First-principles data

Ti2VGe2Si4 [C222] / revTPSS / volume: 13.7 A^3/atom
ZrZnAl2 [P4/mmm] / PET-MAD-S 1.6 (machine-learned potential) / heat of formation: -0.51 eV atom⁻¹
SrAgO2 [C2/m] / HSE06 / calculated E_g: 1.56 eV
B1 barium telluride / PBEsol / volume: 41.9 A^3/atom [observed: volume = 42.62 Å³/atom (diffraction)]